Calculated properties

crystal	space group	theory	result	measured
cesium tetraiodogallate (CsGaI4)	I41/a, No. 88	r²SCAN+rVV10	density 4.19 g/cm³; energy above competing phases 52 meV/atom; cohesive energy 2.60 eV/atom	-
Li2BaGeSe4	I-42m	r²SCAN	density 4.33 g/cm³; energy above competing phases -24 meV/atom; cohesive energy 3.74 eV/atom	density 4.431 g/cm³ (tetragonal, calculated from X-ray cell)
PrRh2IrB2 (praseodymium rhodium iridium boride)	P6222, No. 180	r²SCAN+rVV10	volume 14 Å³/atom	-
Lu4C3	I-43d	HSE	calculated least direct gap 1.27 eV; density 10.94 g/cm³	-
SrAu	Pnma	GGA-PBEsol	calculated band gap 0.0 eV	-
NaLi2Br3	Cmc21	GGA-PBEsol	largest longitudinal piezoelectric stress coefficient e 0.58 C/m²; largest coupling k² of a plate's longitudinal thickness vibration 30.9 %	-
HgI4 (mercury iodide)	P-4m2, No. 115	r²SCAN	volume 46 Å³/atom	-
niobium tetrachloride (NbCl4)	C2/m, No. 12	r²SCAN+rVV10	volume 24 Å³/atom	volume 24.57 Å³/atom (diffraction)
Hg2As3Br	C2/c, No. 15	a calculation of effective masses (r²SCAN on HSE06's structure, without spin-orbit coupling)	hole mass in the lightest direction 0.67 mₑ; hole mass in the heaviest direction 0.99 mₑ; holes' distance to the next band at their edge 0.16 eV; electrons' least distance to the next band, among the states near their edge 0.74 eV; mean mass of the heavier carrier in r2SCAN 0.81 mₑ	-
NbO2I	P21/m, No. 11	r²SCAN, of the electrons alone	refractive index 2.518; birefringence 0.267	-
ZnSrOSe	P63mc, No. 186	HSE	calculated band gap 3.2 eV	-
Ti4MgC2S	P-6m2, No. 187	GGA-PBEsol	resistivity at 300 K of a square wire 8 nm wide 27.8 μΩ cm	-
Ge4Ir6As4S9	Cmc21, No. 36	GGA-PBEsol	magnetic moment 0.0 μB/atom	-
Rb3CuTiS4 (rubidium copper titanium sulfide)	C2, No. 5	LDA	calculated band gap 2.1 eV	-
Mg3TiC	P4/mmm	r²SCAN	width of the hyperbolic range of photon energy 0.00 eV; chroma C* 2; lightness L* 88; redness a* -2; yellowness b* -2; least plasma energy over polarisations 3.57 eV	-
Y2Rh3Si (yttrium rhodium silicide)	P63/mmc, No. 194	r²SCAN+rVV10	magnetic moment 0.0 μB/atom	-
intermetallic PtTl	P6/mmm, No. 191	r²SCAN+rVV10	formation energy -0.1 eV/atom	-
LiTl2YF6 (lithium thallium yttrium fluoride)	Fm-3m, No. 225	DD-r²SCANH with spin-orbit coupling	excess of the least direct gap over the band gap by DD-r2SCANH 0.00 eV	-
LiZn4P3 (lithium zinc phosphide)	R3m, No. 160	LAK	volume 18 Å³/atom	-
La3MoO9B	P63, No. 173	r²SCAN+rVV10	magnetic moment 0.0 μB/atom	-
Li5Sr4Ta7O24 (lithium strontium tantalum oxide)	R3, No. 146	r²SCAN	formation energy -3.1 eV/atom	-
ScAgGe (scandium silver germanide)	P63mc, No. 186	BEEF-vdW	calculated band gap 0.0 eV	-
Mg2RhSi (magnesium rhodium silicide)	F-43m, No. 216	r²SCAN	formation energy -0.3 eV/atom	-
NaGaTe2	I4/mcm	r²SCAN+rVV10	calculated Kane energy of the transition across the least direct gap 0.00 eV	-